Calculated properties

MnFePtNi [P4mm], -2.4% (110) biaxial strain | DFT (PBEsol) | perpendicular strain ε⊥ along the (110) normal: 2.659 %
Ba2S3 [I4_1md], +4.5% strain applied along the [001] axis | WC | electron band mass: 0.60 m_0
SrGa2In2 [Imm2] | PET-MAD-S 1.6 (machine-learned potential) (remark: without LO-TO splitting) | maximum zone-center phonon frequency (no LO-TO splitting): 201 cm⁻¹
Ti2SiGe [Pmmm] | WC | calculated band gap: 0.0 eV
orthorhombic tridymite (SiO2) [C222_1], -0.8% strain applied along the [100] axis | DFT (PBE) | length of lattice vector a: 5.002 Å | b-axis lattice constant: 8.902 Å | unit-cell edge length c: 8.378 Å | theoretical density: 2.139 g/cm³ | avg. NN distance rNN: 1.620 Å | distance from oxygen to the closest atom in its first coordination shell: 1.616 Å; vs measured: SiO2 (C2221): a = 5.034, b = 8.755, c = 8.212 Å (diffraction, on the paper's own axes); unstrained SiO2 (α-tridymite, C2221): density 2.26 g/cm³ (natural mineral)
Ru2Co3Ni3 [P4mm] | DFT (PBEsol) (remark: doubtful: it includes the strain energy of another functional's geometry) | heat of formation: 0.2 eV/atom
ZnAl [Pm-3m] | PET-OMat-S (machine-learned potential) | atomic volume: 16 Å³ per atom
BaLaAlO4 [I4mm] | DFT (PBEsol) | theoretical density: 6.540 g/cm³ | avg. NN distance rNN: 2.123 Å | length of lattice vector a: 3.831 Å | unit-cell edge length c: 12.71 Å | average Ba-site bond length (9 nearest neighbors): 2.708 Å
MoS2, 2D sheet | HSE06 hybrid DFT | calculated lowest direct band-gap energy E_dir: 2.310 eV
Nd2O2Se [P-3m1], +1% (0001) biaxial strain | PET-OMat-S (machine-learned potential) | atomic volume: 20 Å³ per atom; vs measured: unstrained Nd2O2Se (P-3m1): volume 19.12 Å³/atom (diffraction)
SiSn [I-4m2] | DFT-LDA | atomic volume: 21 Å³ per atom
Ti8N5 [P-4m2] | AM05 (remark: doubtful: it includes the strain energy of another functional's geometry) | heat of formation: -1.7 eV/atom
InGaS2 [P-6m2], under 0.5 GPa pressure | PBE+D3(BJ) (remark: without LO-TO splitting) | maximum zone-center phonon frequency (no LO-TO splitting): 334 cm⁻¹
MnZn [Pm-3m], +1% biaxial strain in the (110) plane | WC | atomic volume: 13 Å³ per atom; vs measured: unstrained MnZn (Pm-3m): volume 14.47 Å³/atom (diffraction)
IrCo3Si4 [R3], +3% [0001]/[1-100] shear strain | DFT (PBE) | strain energy: 3.119 meV atom⁻¹ | shearing stress (τ): 2.909 GPa
Zn2MnSi [Fm-3m], under 12 GPa pressure | DFT (PBEsol) | magnetization M: 0.8 μB/atom